DFT results

| Crystal | Space group | System | Functional | Remark | Result | measured |
|---|---|---|---|---|---|---|
| ScInN2 | P3m1 | at 5 GPa | GW (G0W0 from PBE) | - | calculated smallest direct gap 2.360 eV | - |
| wurtzite gallium nitride | - | - | GFN1-xTB (tight binding) | without LO-TO splitting | highest zone-center phonon 461 cm⁻¹ | highest zone-centre phonon 692 cm⁻¹ (300 K, inelastic x-ray scattering) |
| Cd3ZnS4 | Pm | - | DFT-PBE | - | hole mass (harmonic mean over directions) 0.329 m_e | - |
| GeSSe | - | sheet | PET-OMAD-S (machine-learned potential) | - | formation energy -0.21 eV per atom | - |
| SrZnH4 | P4/mmm | - | DFT-PBE | - | volume 11.7 Å³ per atom | - |
| HfTi2TaO8 | Imm2 | - | MACE-MPA-0 (machine-learned potential) | - | lowest optical phonon at the zone centre (negative if imaginary) 49.81 cm⁻¹ | - |
| ZrAg2 | I4/mmm | - | DFT-PBE | - | volume 19.2 Å³ per atom | - |
| zinc silicate | I-42m | - | DFT (LDA) | - | hole mass (harmonic mean over directions) 1.681 m_e | - |
| CoAl3 | Pm-3m | +1.5% [111] uniaxial strain | MEAM (force field) | without LO-TO splitting | highest zone-center phonon 403 cm⁻¹ | - |
| In3NPAs | P3m1 | - | PET-OMat-S (machine-learned potential) | - | volume 23.8 Å³ per atom | - |
| Sr2GaSbO6 | I4/m | - | MACE-MPA-0 (machine-learned potential) | - | volume 12.7 Å³ per atom | - |
| MoW3Si8 | C2/m | - | DFT-PBE | - | formation energy -0.38 eV per atom | - |
| Ti3Ir3GeSi2 | P-6 | - | MACE-MPA-0 (machine-learned potential) | - | bulk modulus 208 GPa | - |
| MnSiO4 | Cmmm | - | DFT-PBE | - | magnetic moment 0.00 μB per atom | - |
| Cu2InGaO4 | P-3m1 | ε_biax = +1.2% in the (0001) plane | DFT-PBE | - | energy relative to the unstrained cell 2.262 meV/atom; mean in-plane stress, positive in tension 2.286 GPa | - |
| 1T-TiSe2 | P-3m1 | - | MACE-MPA-0 (machine-learned potential) | doubtful: it includes the strain energy of another functional's geometry | formation energy -1.11 eV per atom | - |
| lithium aluminum nitride | I4_1/amd | - | PET-OMat-S+D3(BJ) (machine-learned potential) | - | formation energy -0.62 eV per atom | Li3AlN2 (Ia-3): formation enthalpy -568 kJ/mol (298 K, calorimetry) |
| FeCo2Pt | P2/m | - | DFT-PBEsol | - | volume 12.1 Å³ per atom | - |
| LaNi2Ge2 | I4/mmm | - | DFT (LDA) | - | formation energy -0.74 eV per atom | - |
| Cs2AuInBr6 | Fm-3m | under 2 GPa pressure | PET-OMat-S (machine-learned potential) | - | volume 32.7 Å³ per atom | - |
| Bi2Mn2O7 | C2/m | - | DFT-r2SCAN | - | largest spin moment on one atom 4.210 μB | - |
| beryllium selenate | I-4 | - | MACE-MPA-0 (machine-learned potential) | - | formation energy -1.48 eV per atom | BeSeO4 (phase not stated): formation enthalpy -890.36 kJ/mol, or -1.538 eV/atom (298.15 K) |
| Fe2CoNi | Cmcm | - | PET-OMat-S (machine-learned potential) | - | bulk modulus 179 GPa | - |
| In2Ga3Al3N8 | Pm | (100) plane strained biaxially by +1%, remaining dimensions unchanged | DFT (LDA) | - | electron effective mass 0.18 electron masses | - |
| GaInN2 | R-3m | in the GaScN2 lattice | DFT-PBEsol | doubtful | mean electronic relative permittivity 8.615 | - |
| molybdenum sulfide selenide | C2/m | - | r²SCAN+D3(BJ) | doubtful | electron effective mass 0.61 electron masses | - |
| CdMnO2 | R-3m | ε_biax = +1.5% in the (0001) plane | revPBE | not the ground state | largest spin moment on one atom 4.384 μB | - |
| ReMoO6 | P4mm | in the WMoO6 lattice | DFT-PBEsol | - | elastic constant C33 87.13 GPa; elastic constant C44 55.97 GPa; Poisson's ratio (Hill average) 0.236; longitudinal speed of sound in a polycrystal 6.415 km/s; transverse speed of sound in a polycrystal 3.769 km/s; elastic Debye temperature 516.8 K | - |
| Re2N3F3 | C2 | - | rev-vdW-DF2 | doubtful | density of states within about 0.2 eV of the Fermi level 0.124 states/eV per atom | - |
| Ba3B | P6_3/mcm | - | PET-OMat-S (machine-learned potential) | doubtful: it includes the strain energy of another functional's geometry | formation energy 0.40 eV per atom | - |
| wurtzite ZnS | P63mc | - | DFT-PBEsol | - | lattice constant a 3.781 Å; lattice constant c 6.206 Å; density 4.212 g/cm³; mean distance to the nearest neighbour 2.318 Å | a = 3.823 Å (298 K, powder X-ray diffraction), density 4.09 g/cm³ (wurtzite 2H, X-ray density) |
| Al3PAsSb | P3m1 | strained +0.75% in shear between [0001] and [11-20] | GW (G0W0 from PBE) | - | calculated smallest direct gap 1.301 eV | - |